Computed values

With DFT (PBEsol), we obtain for Pd3Cu (space group I4/mmm, #139) (remark: without LO-TO splitting) a top optical phonon of 234 cm-1. Calculations on CdHg2Zn2Se5 (space group I-4m2) with Stillinger-Weber (force field) (remark: without LO-TO splitting) yield a top optical phonon of 318 cm-1. With PET-MAD-S 1.6 (machine-learned potential), we obtain for WLaN3 (space group Pmc2_1, #26) (remark: without LO-TO splitting) a top optical phonon of 928 cm-1. With PET-OMAD-S (machine-learned potential), we obtain for BaPtAuGe2 (space group I-4m2) (remark: without LO-TO splitting) a top optical phonon of 187 cm-1. With DFT (PBEsol), we obtain for B2NP (space group I-42d) (-1% uniaxial strain along [100]) (remark: without LO-TO splitting) a top optical phonon of 933 cm-1. Calculations on Zr5Hg (space group P4/mmm) with DFT-LDA (remark: without LO-TO splitting) yield a top optical phonon of 205 cm-1. Calculations on Nb3C (space group Cmcm) with DFT (PBEsol) (remark: without LO-TO splitting) yield a top optical phonon of 492 cm-1. Calculations on SnAlTe3 (space group P-31m, #162) (-1% biaxial strain in the (0001) plane) with DFT-LDA (remark: without LO-TO splitting) yield a top optical phonon of 289 cm-1. Calculations on Sc2CuLiTe4 (space group I-42m, #121) with DFT-LDA (remark: without LO-TO splitting) yield a top optical phonon of 315 cm-1. Calculations on CoSrF6 (space group R-3m, #166) with r2SCAN meta-GGA (remark: without LO-TO splitting) yield a top optical phonon of 585 cm-1. With DFT (PBEsol), we obtain for CsCl (space group P63/mmc) (remark: without LO-TO splitting) a top optical phonon of 141 cm-1. In experiments on CsCl (Pm-3m), the highest zone-centre phonon is 101 cm⁻¹ (film, far-infrared transmission). Calculations on luzonite Cu3AsS4 with r2SCAN meta-GGA (remark: without LO-TO splitting) yield a top optical phonon of 331 cm-1. With EAM (force field), we obtain for CuPt3Ti4 (space group Pmmm, #47) (remark: without LO-TO splitting) a top optical phonon of 291 cm-1. Calculations on AgBC4N4 (space group P-43m, #215) with r2SCAN meta-GGA (remark: without LO-TO splitting) yield a top optical phonon of 2321 cm-1. Calculations on Zr2NiIn (space group P4/mmm) with HSE06 hybrid DFT (remark: without LO-TO splitting) yield a top optical phonon of 179 cm-1. With DFT (PBEsol), we obtain for ordered Hg0.5Zn0.5S (space group Pna2_1, #33) (remark: without LO-TO splitting) a top optical phonon of 322 cm-1.